RuPt (R-3m, rhombohedral) / HSE12s / calculated band gap: 0.00 eV
KRhF6 (R-3m, rhombohedral), (11-20) surface, 11.3 Å film / BLYP / calculated band gap: 0.00 eV
BaSn2Ge2 (I4/mmm, tetragonal), (100) surface, 7.4 Å film / mBEEF / calculated band gap: 0.00 eV
WSi, (101) slab, about 11 Å thick, with Ge for the outermost Si / MS0 / calculated band gap: 0.00 eV
La6NO5 (C2/m, monoclinic) / HSEsol / calculated band gap: 0.00 eV
CsRbTe3 (Cmc21, orthorhombic) / LDA / calculated band gap: 0.58 eV
Zr4PtGa (I422, tetragonal), (100) surface, 6.7 Å film / rev-vdW-DF2 / calculated band gap: 0.00 eV
Mo2SSe2Te (Cm, monoclinic), freestanding sheet, 4 layers / HSE06+D3 / calculated band gap: 1.13 eV
Mg3La2Zn3 (R3m, rhombohedral), (11-20) surface, 12.5 Å film / r2SCAN+SOC / calculated band gap: 0.00 eV
PtTeSe3S (P1, triclinic) / r2SCAN+rVV10 / calculated band gap: 0.18 eV
InAl3As2Sb2 (P3m1, trigonal), (11-20) surface, 6.4 Å film / HSE06 / calculated band gap: 1.19 eV
Sn3PbSe2Te2 (Fmm2, orthorhombic) / PBE0 / calculated band gap: 0.73 eV
Mg4AgIn5 (P4/mmm, tetragonal), (110) surface, 9.1 Å film / HSE06 / calculated band gap: 0.00 eV
K2PbSSe (P21/m, monoclinic) / r2SCAN / calculated band gap: 1.48 eV
SrCaAuAl (Amm2, orthorhombic), (010) surface, 8.7 Å film / WC / calculated band gap: 0.00 eV
TiNb, (110) film, about 10 Å thick, with Ga for the outermost Nb / HSE06 / calculated band gap: 0.00 eV
SrZn (Pnma), (001) surface, 6.2 Å film / HSE06 / calculated band gap: 0.00 eV
wurtzite CdSe, (10-10) surface, 7.5 Å film / HSE06@PBE / calculated band gap: 2.10 eV [expt.: CdSe (P63mc): band gap 1.75 eV (n-type)]
NiAg2Zn5 (I4/mmm, tetragonal), (100) surface, 4.0 Å film / r2SCAN / calculated band gap: 0.00 eV
CsNaHgF6 (P312, trigonal) / vdW-DF3-opt2 (remark: doubtful: the cells may differ in a second way, such as a distortion that only some of them made, so their differences needn't come from the stated change) / calculated band gap: 0.00 eV
Sr2Na4SeS3 (Cm, monoclinic) / DD-r2SCANH / calculated band gap: 4.74 eV
MoCr4 (I4/m, tetragonal), (100) surface, 9.7 Å film / r2SCAN+rVV10 / calculated band gap: 0.00 eV
Al2BP2As (I-4m2, tetragonal), (100) surface, 9.1 Å film / HSE06 / calculated band gap: 0.57 eV
LaPtGa2Al (Imm2), (100) surface, 17.0 Å film / BEEF-vdW / calculated band gap: 0.00 eV
RaTe, (110) slab, about 13 Å thick / HSE03 / calculated band gap: 1.85 eV
Sc3Pd2Cu (P-3m1, trigonal), (10-10) surface, 11.9 Å film / r2SCAN / calculated band gap: 0.00 eV
CsNiI3 (P63/mmc, hexagonal) / HSE06 (remark: not the ground state) / calculated band gap: 2.46 eV [expt.: optical gap 1.47 eV (powder, diffuse reflectance)]
TiCo (Pnma, orthorhombic), (010) surface, 6.1 Å film / HSE06 / calculated band gap: 0.00 eV [expt.: bulk TiCo (Pm-3m): band gap 0 eV (a metal, no gap)]
WCo (R-3m), (11-20) surface, 6.7 Å film / HSE06 / calculated band gap: 0.00 eV
Zr3NbBi, (001) slab, about 11 Å thick (on the ordered crystal's own axes), with Sn for the outermost Bi / rMS-RPBEl / calculated band gap: 0.00 eV
K2Li2ThS4 (C2/m, monoclinic) / HSE06 / calculated band gap: 3.53 eV
HfVAu4 (P4/mmm, tetragonal), (101) surface, 12.8 Å film / HSE06 / calculated band gap: 0.00 eV